{"compound": "NiAsO4", "space_group": "I41md, No. 109", "method": "TPSS", "remark": "doubtful: it includes the strain energy of another functional's geometry", "formation energy per atom [eV per atom]": -1.0}
{"compound": "MgCu2In(11-20) surface", "space_group": "P63/mmc, No. 194", "system": "10.9 Å thick layer", "method": "GGA-PBEsol", "work function [eV]": 4.5}
{"compound": "In6GaSnP6", "space_group": "P1, No. 1", "system": "pair in the close arrangement", "method": "HSE", "calculated max. energy gap near EF [eV]": 0.800, "calculated ε(lowest unoccupied) − ε(highest occupied) [eV]": 0.800}
{"compound": "Ba3Ir4In4", "space_group": "I-42m", "system": "neutral Ba vacancy, 33-atom cell", "method": "r²SCAN", "avg. 1NN radial relaxation around the defect (+ outward, − inward) [Å]": -0.181, "max. displacement of host atoms [Å]": 0.403}
{"compound": "thortveitite-type cadmium pyrovanadate", "method": "r2SCAN+D3(BJ)", "atomic volume [Å³/atom]": 14, "experimental value": "Cd2V2O7 (P-1): volume = 12.79 Å³/atom (296 K, diffraction)"}
{"compound": "FeIr4Rh3(010) surface", "space_group": "C2/m, No. 12", "system": "6.7 Å thick layer", "method": "optB88-vdW", "electronic DOS in a window of about ±0.2 eV centered on the Fermi energy [states/eV per atom]": 1.449, "degree of spin polarisation around EF [%]": 2.35, "maximum atom-resolved spin moment [μB]": 3.024}
{"compound": "FeAl2", "space_group": "Fd-3m", "method": "r²SCAN", "electronic DOS in a window of about ±0.4 eV centered on the Fermi energy [states/eV per atom]": 0.593}
{"compound": "Mg5ZnO6", "space_group": "P4/mmm", "system": "Ga substituting for Zn, 1 in 4", "method": "HSE", "calculated max. energy gap near EF [eV]": 3.866, "calculated ε(lowest unoccupied) − ε(highest occupied) [eV]": 0.000}
{"compound": "Cs5CuSb2(11-20) surface", "space_group": "R-3m, No. 166", "system": "9.5 Å thick layer", "method": "r²SCAN", "electron affinity χ [eV]": 1.7}
{"compound": "Si4C3Sn", "space_group": "R3m, No. 160", "system": "neutral Si vacancy defect (Vac_Si) (next to 4 C), periodic cell with 32 atoms", "method": "r²SCAN", "electronic DOS in a window of about ±0.4 eV centered on the Fermi energy [states/eV per atom]": 0.195}
{"compound": "Tl2CO3 (thallium(I) carbonate)", "space_group": "C2/m, No. 12", "method": "r²SCAN", "atomic volume [Å³/atom]": 18}
{"compound": "La2O3", "space_group": "R-3c", "method": "PBEsol+D3(BJ)", "remark": "doubtful: it includes the strain energy of another functional's geometry", "formation energy per atom [eV per atom]": -3.5, "experimental value": "La2O3 (P-3m1): formation enthalpy = -1790 kJ/mol (298 K)"}
{"compound": "Au5Zn2(001) surface", "space_group": "C2/c, No. 15", "system": "3.7 Å thick layer", "method": "r2SCAN+D3(BJ)-ATM", "work function [eV]": 4.6}
{"compound": "Ta5NbN3", "space_group": "R3", "system": "Ti substituting for Ta (site 3 of 3), 1 in 20", "method": "r2SCAN+SOC", "electronic DOS in a window of about ±0.4 eV centered on the Fermi energy [states/eV per atom]": 0.405}
{"compound": "LiCuZnHfS4", "space_group": "P222, No. 16", "method": "BLYP", "calculated energy band gap [eV]": 1.2}
{"compound": "NbSeSI2", "space_group": "P-1, No. 2", "system": "two-dimensional crystal, layer count 2", "method": "HSE06+D3", "electron affinity χ [eV]": 3.5}
{"compound": "V6MnRu", "space_group": "Amm2, No. 38", "system": "neutral vanadium antisite on the Ru site, periodic cell with 32 atoms", "method": "HSE", "electronic DOS in a window of about ±0.4 eV centered on the Fermi energy [states/eV per atom]": 0.780}
{"compound": "SrSnSeS", "space_group": "Cm", "method": "AM05", "remark": "doubtful: it includes the strain energy of another functional's geometry", "enthalpy of mixing ΔH_mix from the Cm end members SrSnS2 and SrSnSe2 [meV per atom]": 7.630}
{"compound": "CdAl4AsP3S", "space_group": "Pm, No. 6", "method": "r²SCAN", "density ρ [g/cm3]": 3.211, "mean nearest-neighbour distance [Å]": 2.375, "lattice parameter along the a axis [Å]": 6.806, "b [Å]": 3.932, "lattice parameter c [Å]": 16.40, "β angle of the conventional unit cell [°]": 97.93}
{"compound": "CoNi3Cu4(11-20) surface", "space_group": "R3m, No. 160", "system": "4.9 Å thick layer", "method": "r²SCAN", "γ_surf [J/m²]": 2.2}
{"compound": "SnSi3(100) surface", "space_group": "Pmmn, No. 59", "system": "H-passivated thin film, t = 8.1 Å", "method": "GGA-PBEsol", "calculated smallest direct gap [eV]": 1.186}
{"compound": "Y2CoZn", "space_group": "Fm-3m, No. 225", "system": "neutral Co antisite on the Zn site (Co_Zn), pure-element reservoirs, 32-atom supercell", "method": "r2SCAN+rVV10", "remark": "doubtful: the cells may be in different spin or electronic states, so their differences needn't come from the stated change", "E_f [eV]": -2.2}
{"compound": "Ti2MoPd(110) surface", "space_group": "Fm-3m, No. 225", "system": "8.8 Å thick layer", "method": "HSE12s", "work function [eV]": 4.4}
{"compound": "PtAu8Ag6", "space_group": "R-3, No. 148", "method": "r²SCAN", "lattice parameter along the a axis [Å]": 7.238, "lattice parameter c [Å]": 17.52, "density ρ [g/cm3]": 15.15, "mean nearest-neighbour distance [Å]": 2.776, "min. internuclear distance [Å]": 2.769}
{"compound": "CsRbF4", "space_group": "Cmmm, No. 65", "method": "RPA@r2SCAN", "enthalpy of mixing ΔH_mix from the I4/mmm end members CsF2 and RbF2 [meV per atom]": -19.85}
{"compound": "Zn2In2S5", "space_group": "R3m, No. 160", "system": "two-dimensional crystal, layer count 2", "method": "r2SCAN+SOC", "calculated energy band gap [eV]": 0.0, "experimental value": "bulk Zn2In2S5 (IIIa, R3m): band gap = 2.7 eV (300 K, direct, E perpendicular to c, absorption)"}
{"compound": "WV2IrO8", "space_group": "Imm2, No. 44", "method": "vdW-DF-C09", "remark": "doubtful: it includes the strain energy of another functional's geometry", "formation energy per atom [eV per atom]": -2.2}
{"compound": "ScZn2", "space_group": "P6/mmm, No. 191", "method": "r²SCAN", "electronic DOS in a window of about ±0.4 eV centered on the Fermi energy [states/eV per atom]": 0.605}
{"compound": "FePt2Ni6(100) surface", "space_group": "C2/m, No. 12", "system": "7.7 Å thick layer", "method": "optPBE-vdW", "magnetic moment [μB/atom]": 0.9}
{"compound": "FeCo4Ni4", "space_group": "I4/mmm, No. 139", "method": "r²SCAN", "lattice parameter along the a axis [Å]": 7.390, "lattice parameter c [Å]": 3.542}
{"compound": "Si4GeCSn2", "space_group": "Pm", "method": "PET-OMat-S (machine-learned potential)", "remark": "doubtful: the cell and its end members may not have kept one structure", "enthalpy of mixing ΔH_mix from the P2/m end members Si2GeSn and Si2CSn [meV per atom]": 61.93}
{"compound": "Y2PtAl", "space_group": "P4/mmm", "system": "(110) surface, 7.5 Å film", "method": "HSE", "calculated energy band gap [eV]": 0.0}